Simulation summary

## MoS4Sn [P2/m]
rev-vdW-DF2 results
electronic DOS in a window of about ±0.2 eV centered on the Fermi energy: 0.394 states/eV per atom

## platinum (Pt)
r2SCAN results
electronic DOS in a window of about ±0.2 eV centered on the Fermi energy: 1.753 states/eV per atom
Fermi-surface average of vF: 4.270 10⁵ m/s
modulus of rigidity (Hill average): 53.22 GPa
E_VRH: 149.9 GPa
single-crystal elastic constant C11: 331.4 GPa
single-crystal elastic constant C12: 243.4 GPa
lab value: shear modulus 62 GPa, Young's modulus 168 GPa (fcc), C11 347 GPa (cubic, single crystal, 298 K), C12 251 GPa (fcc)

## CoGe2PdPt2Si2 [I4mm], (001) in-plane biaxial strain of +0.5%
revPBE results
electronic DOS in a window of about ±0.2 eV centered on the Fermi energy: 0.233 states/eV per atom
E_strained − E_unstrained: 0.502 meV/atom
average in-plane stress (σxx + σyy)/2 (tensile > 0): 1.030 GPa

## NbNiSi [F-43m]
r2SCAN results
electronic DOS in a window of about ±0.2 eV centered on the Fermi energy: 0.884 states/eV per atom
Fermi-surface average of vF: 3.262 10⁵ m/s
modulus of rigidity (Hill average): 78.77 GPa
E_VRH: 207.5 GPa
single-crystal elastic constant C11: 285.8 GPa
single-crystal elastic constant C12: 141.1 GPa

## CoFeMn [I4mm], uniaxial strain ε = +2% along [100]
WC results
electronic DOS in a window of about ±0.2 eV centered on the Fermi energy: 1.182 states/eV per atom
Fermi-surface average of vF: 2.788 10⁵ m/s
spin polarization P close to the Fermi level: 31.70 %
highest spin moment of any atom: 2.251 μB

## GeSiTaTi [Pm]
LDA results
electronic DOS in a window of about ±0.2 eV centered on the Fermi energy: 0.531 states/eV per atom

## Mn3Sn [P63/mmc]
revPBE results
electronic DOS in a window of about ±0.2 eV centered on the Fermi energy: 0.878 states/eV per atom
spin polarization P close to the Fermi level: 13.13 %
highest spin moment of any atom: 1.617 μB
lab value: ordered moment 3 μB (for Mn, by neutron diffraction)

## AgCuAu2Sn2 [Immm], +1.5% uniaxial strain along [001]
PBE results
electronic DOS in a window of about ±0.2 eV centered on the Fermi energy: 0.361 states/eV per atom

## Co [Fm-3m]
r2SCAN results
electronic DOS in a window of about ±0.2 eV centered on the Fermi energy: 0.645 states/eV per atom
Fermi-surface average of vF: 5.376 10⁵ m/s
spin polarization P close to the Fermi level: -60.99 %
modulus of rigidity (Hill average): 108.0 GPa
E_VRH: 277.7 GPa
single-crystal elastic constant C11: 287.7 GPa
lab value: Young's modulus 199.7 GPa (β (fcc), 298 K), C11 225 GPa (298 K); Co (P63/mmc): shear modulus 80 GPa (298 K)

## C2N3V2W3 [Pm], (001) in-plane biaxial strain of +1.5%
LDA results
electronic DOS in a window of about ±0.2 eV centered on the Fermi energy: 0.212 states/eV per atom
average in-plane stress (σxx + σyy)/2 (tensile > 0): 13.43 GPa

## B2NSb [P-4m2]
PBE results
electronic DOS in a window of about ±0.2 eV centered on the Fermi energy: 0.354 states/eV per atom
Fermi-surface average of vF: 6.261 10⁵ m/s

## Ti3W [P2/m]
PBEsol results
electronic DOS in a window of about ±0.2 eV centered on the Fermi energy: 1.434 states/eV per atom
Fermi-surface average of vF: 2.272 10⁵ m/s

## lanthanum hexaboride (LaB6) [Pm-3m], at 5 GPa
PBEsol results
electronic DOS in a window of about ±0.2 eV centered on the Fermi energy: 0.122 states/eV per atom

## MnP-type PtGe [Pnma], -3.6% biaxial strain in the (001) plane, other dimensions held
PBEsol results
electronic DOS in a window of about ±0.2 eV centered on the Fermi energy: 0.224 states/eV per atom
E_strained − E_unstrained: 56.30 meV/atom
average in-plane stress (σxx + σyy)/2 (tensile > 0): -16.80 GPa

## HfN2W [P4/mmm]
PW91 results
electronic DOS in a window of about ±0.2 eV centered on the Fermi energy: 0.508 states/eV per atom
Fermi-surface average of vF: 6.082 10⁵ m/s

## HfWCSi [R3m]
LDA results
electronic DOS in a window of about ±0.2 eV centered on the Fermi energy: 0.417 states/eV per atom
Fermi-surface average of vF: 3.855 10⁵ m/s

## AlAsGa2N2 [P3m1], uniaxial strain ε = +1.2% along [11-20]
PBE results
electronic DOS in a window of about ±0.2 eV centered on the Fermi energy: 0.144 states/eV per atom
E_strained − E_unstrained: 0.574 meV/atom
uniaxial stress σ (positive in tension): 1.391 GPa

## SrRuO3 [I4/mcm]
revPBE results
electronic DOS in a window of about ±0.2 eV centered on the Fermi energy: 0.451 states/eV per atom
spin polarization P close to the Fermi level: -28.97 %
highest spin moment of any atom: 1.236 μB
lab value: SrRuO3 (perovskite, Pnma): ordered moment 1.4 μB (for Ru, neutron diffraction)

## Bi3Br3Sb4 [C2/m], at 1 GPa
r2SCAN results
remark: doubtful
electronic DOS in a window of about ±0.2 eV centered on the Fermi energy: 0.414 states/eV per atom

## BaS6SrTi2 [P-6m2]
PW91 results
electronic DOS in a window of about ±0.2 eV centered on the Fermi energy: 0.221 states/eV per atom

## MoNi [P-6m2], same cell size and shape as NiFe
PBE results
electronic DOS in a window of about ±0.2 eV centered on the Fermi energy: 0.716 states/eV per atom
Fermi-surface average of vF: 6.051 10⁵ m/s
highest spin moment of any atom: 0.000 μB

## Pt3Si2Zn3 [Pmmm], at 8 GPa
PBE results
electronic DOS in a window of about ±0.2 eV centered on the Fermi energy: 0.277 states/eV per atom

## IrNiPt2Si4 [Pm], (100) in-plane biaxial strain of +1.5%
LDA results
electronic DOS in a window of about ±0.2 eV centered on the Fermi energy: 0.257 states/eV per atom
E_strained − E_unstrained: 6.677 meV/atom
average in-plane stress (σxx + σyy)/2 (tensile > 0): 5.195 GPa

## gamma-TiAl [P4/mmm]
revPBE results
electronic DOS in a window of about ±0.2 eV centered on the Fermi energy: 0.908 states/eV per atom
Fermi-surface average of vF: 3.667 10⁵ m/s